formula  space group  case  functional  remark  result  measured
Zr2AgCd  P4/mmm  -  r2SCAN+SOC  -  mean atomic volume 21 Å³ per atom  -
Tl3TaTe4  I-43m  -  r2SCAN meta-GGA  -  lowest zone-center optical phonon frequency (negative if imaginary) 24.42 cm^-1  -
Cu2IrGa  P4/mmm  -  DFT (PBEsol)  -  lowest zone-center optical phonon frequency (negative if imaginary) 133.4 cm^-1  -
RbBaAs  P4/nmm  fixed RbBaSb cell  MGGAC  -  calculated minimum vertical band gap 1.323 eV  -
Zr2Pt2Se7Te  P3m1  +0.5% uniaxial strain along [1-100]  DFT-LDA  -  N(E) within ~0.4 eV of E_F 0.271 states/eV per atom  -
HfTiBS  P-3m1  -  MACE-MPA-0 (machine-learned potential)  -  bulk elastic modulus 154 GPa  -
Ba2LaNbO6  R-3  (0001)-plane biaxial strain: -0.8%  DFT (PBEsol)  -  calculated minimum vertical band gap 3.324 eV  -
TaV2  I4/mmm  fixed ZrV2 cell  r2SCAN meta-GGA  -  product of resistivity and electron mean free path in the ab plane 4.816 10⁻¹⁶ Ω m²; c-axis resistivity–mean free path product 9.747 10⁻¹⁶ Ω m²  -
α-AgAlO2  -  -  r2SCAN meta-GGA  -  mean atomic volume 11 Å³ per atom  AgAlO2 (P63/mmc): volume = 11.09 Å³/atom (diffraction)
MoPb2  I4/mcm  -  PET-OMat-S (machine-learned potential)  -  mean atomic volume 23 Å³ per atom  -
Sn4PbSeTe4  Cm  -  PET-OMat-S (machine-learned potential)  -  E_f -0.3 eV per atom  -
MgYLu2O  P4/mmm  -  DFT (PBEsol)  without LO-TO splitting  highest-frequency Γ mode without LO–TO splitting 387 cm^-1  -
Ga3AlAsSb3  P3m1  -  HSE06 hybrid DFT  -  mean atomic volume 28 Å³ per atom  -
HgI2  Cmc21  at a pressure of 0.5 GPa  MACE-MPA-0+D3(BJ) (machine-learned potential)  -  mean atomic volume 36 Å³ per atom  HgI2 (Cmc21) at ambient pressure: volume = 40.75 Å³/atom (diffraction)
Rb2CrH5  P4/mmm  -  PET-OMat-S (machine-learned potential)  not the ground state  mean atomic volume 18 Å³ per atom  -
Sn3Pb2SeTe4  C2/m  -  DFT (PBEsol)  -  E_f -0.3 eV per atom  -